DFT results

D022 Pd3Ta [#139] by GGA-PBEsol => bulk modulus K 240 GPa
Mg3O5Sn2 [#139], in the unit cell of Mg3Zn2O5 by GGA-PBE => calculated bandgap 0.00 eV
polar orthorhombic O2Zr, under uniaxial strain of +1.6% in the [001] direction by MACE-MPA-0 (machine-learned potential) => E_strained − E_unstrained 2.984 meV/atom, axial stress under uniaxial loading (tensile positive) 5.052 GPa
MgCdSSe [P3m1] by vdW-DF-cx => lowest ω_opt(Γ) (< 0 if imaginary) 63.56 cm⁻¹
InGa2Al3N6 [Cm], +2.4% biaxial strain in the (010) plane by GGA-PBE (remark: doubtful) => directional harmonic mean hole mass ⟨1/m_h*⟩⁻¹ 0.599 m0
Cu [Fm-3m] by rev-vdW-DF2 => density of electronic states g(E) within roughly 0.2 eV on either side of the Fermi level 0.304 states/eV per atom, average electron speed at the Fermi level 10.88 10⁵ m/s, Voigt–Reuss–Hill shear modulus 52.14 GPa, Hill Young's modulus E_H 140.1 GPa, elastic constant C11 185.5 GPa, elastic constant C12 130.3 GPa [measured: shear modulus 48 GPa (polycrystal, 293 K), Young's modulus 123 GPa (fcc), C11 169 GPa (fcc), C12 121 GPa (fcc, single crystal)]
Pt3S2Se4 [#12], ordering with C2/m symmetry, 50% of pairs unlike by DFT-LDA (remark: doubtful: it includes the strain energy of another functional's geometry) => formation energy -0.45 eV/atom
AgCuIn2 [#25], under 16 GPa by GGA-PBEsol => atomic volume 16.2 Å^3/atom
AgNbS3 [#161], under uniaxial strain of +2.4% in the [1-100] direction by HSE06@PBE => calculated bandgap 0.90 eV
AsCdPt5 [#123] by MACE-MPA-0 (machine-learned potential) => formation energy -0.25 eV/atom
O2SnZn [#156] by r²SCAN => atomic volume 16.3 Å^3/atom
GeTi [#225], in the unit cell of ZrGe by GGA-PBE => density of electronic states g(E) within roughly 0.2 eV on either side of the Fermi level 0.381 states/eV per atom, average electron speed at the Fermi level 3.213 10⁵ m/s
GaN3Sc2 [#139] by PET-OMat-S (machine-learned potential) (remark: without LO-TO splitting) => maximum zone-center phonon frequency (no LO-TO splitting) 640 cm⁻¹
Y3ScO6 [P3m1] by GGA-PBEsol => formation energy -3.60 eV/atom
MoSSe [#164] by GW (G₀W₀@LDA) (remark: doubtful) => calculated bandgap 1.09 eV [measured: MoSSe (Janus 1H monolayer, P3m1): optical gap 1.75 eV (monolayer, 77 K, photoluminescence)]
B3CrFe2 [#38] by GGA-PBEsol => density 6.823 g/cm³, mean distance to the closest neighbouring atom 1.957 Å, lattice parameter a 8.741 Å, lattice constant b 2.889 Å, c-axis lattice parameter 7.560 Å, mean Fe-site bond distance (CN = 7) 2.139 Å